Calculated properties

rock salt ClLi / r2SCAN+rVV10 / volume per atom 16 Å³/atom [lab value: volume = 17.00 Å³/atom (diffraction)]
hexagonal BSc3Se6 (space group P63/m, hexagonal) / r2SCAN+rVV10 / theoretical density 4.12 g/cc / signed distance to the hull of all other phases (positive above) 146 meV atom⁻¹ / cohesive energy Ec 4.90 eV atom⁻¹
monoclinic CO2Ti2 (space group C2/m, monoclinic) / r2SCAN+rVV10 / theoretical density 4.63 g/cc / signed distance to the hull of all other phases (positive above) 124 meV atom⁻¹ / cohesive energy Ec 6.98 eV atom⁻¹ / D(EF) 0.31 per eV per atom
orthorhombic Ba2NiO5Pd (space group Cmmm, orthorhombic) / r2SCAN+U / max. atomic moment 1.44 μ_B / spontaneous magnetization 0.00 T / absolute spin polarisation at the Fermi level 0.00 % / energy by which FM order is favored over the best competing order -49 meV per magnetic atom